Calculated properties

According to r2SCAN, CaF2-type FeSi2 has a magnetic moment of 0.00 μB per atom.
At the PBEsol level, Ti2CdC MAX phase shows a magnetic moment of 0.00 μB per atom.
According to r2SCAN, CsCl-type CaPd has a magnetic moment of 0.00 μB per atom.
According to r2SCAN+D4, I1 Se4 V1 (C2/c, no. 15) has a magnetic moment of 0.00 μB per atom.
At the r2SCAN level, Ag2 Ge1 Te4 Zn1 (I-4, no. 82) shows a magnetic moment of 0.00 μB per atom.
At the r2SCAN level, Ba2 Ge1 Rh1 (P21/m, no. 11) shows a magnetic moment of 0.00 μB per atom.
At the r2SCAN+rVV10 level, cubic K2TeBr6 (Fm-3m, no. 225) shows a magnetic moment of 0.00 μB per atom.
According to r2SCAN, ThCr2Si2-type KNi2Se2 has a magnetic moment of 0.48 μB per atom.
At the r2SCAN level, Ba4 Bi2 O9 (P-1, no. 2) shows a magnetic moment of 0.00 μB per atom.
At the r2SCAN+U level, Ca2NiTeO6 (P21/c) shows a magnetic moment of 0.00 μB per atom.
At the r2SCAN level, Cu3AsSe2S2 (C2) shows a magnetic moment of 0.00 μB per atom.
According to r2SCAN+rVV10, defect chalcopyrite ZnIn2Te4 has a magnetic moment of 0.00 μB per atom.
At the r2SCAN level, N1 Ti2 Zn1 (Cmcm, no. 63) shows a magnetic moment of 0.00 μB per atom.
At the r2SCAN+U level, Ga4 O9 V2 (P-3c1, no. 165) shows a magnetic moment of 0.00 μB per atom.
At the r2SCAN level, F1 O6 Sb1 Ta2 (Imma, no. 74) shows a magnetic moment of 0.00 μB per atom.
At the r2SCAN level, cubic Laves phase HfCr2 shows a magnetic moment of 0.00 μB per atom.
According to r2SCAN, Al3 Fe1 Sc4 (P4/mmm, no. 123) (remark: the magnetic order is undecided) has a magnetic moment of 0.13 μB per atom.
According to r2SCAN, Sb1 Sc5 Te5 (C2/m, no. 12) has a magnetic moment of 0.00 μB per atom.
At the r2SCAN+rVV10 level, chalcopyrite ZnGeP2 shows a magnetic moment of 0.00 μB per atom.
At the r2SCAN level, Pt2 Ti1 (Immm, no. 71) shows a magnetic moment of 0.00 μB per atom.
According to r2SCAN, Al2 Ir1 O6 (P42/mnm, no. 136) has a magnetic moment of 0.00 μB per atom.
At the r2SCAN level, Nb1 O6 Ru1 Sr2 (I4/m, no. 87) shows a magnetic moment of 0.10 μB per atom.
At the r2SCAN level, NbVO5 (Pnma) shows a magnetic moment of 0.00 μB per atom.
At the r2SCAN+rVV10 level, AgPF6 (Fm-3m) shows a magnetic moment of 0.00 μB per atom.
At the r2SCAN level, B2 Be2 Ca1 F1 Na1 O6 (Cc, no. 9) shows a magnetic moment of 0.00 μB per atom.
According to r2SCAN+rVV10, (C4H4N2)(C2I2) (P-1, no. 2) has a magnetic moment of 0.00 μB per atom.
In the lab, MnB (Pnma) shows a saturation moment per atom of 0.915 μB (orthorhombic FeB-type, ceramic, 5 K, SQUID magnetic hysteresis). According to r2SCAN, β-MnB has a magnetic moment of 1.04 μB per atom.
According to r2SCAN, Ge8 Ni1 Th4 (Pmm2, no. 25) has a magnetic moment of 0.00 μB per atom.
According to r2SCAN+rVV10, Cl3 La3 N2 (Cmcm, no. 63) has a magnetic moment of 0.00 μB per atom.
According to r2SCAN, Re1 W3 (Fm-3m, no. 225) has a magnetic moment of 0.00 μB per atom.
At the r2SCAN level, Bi1 Mg3 Rh3 (R-3m, no. 166) shows a magnetic moment of 0.00 μB per atom.
According to r2SCAN, Hf2 N3 Ti1 (P-3m1, no. 164) has a magnetic moment of 0.00 μB per atom.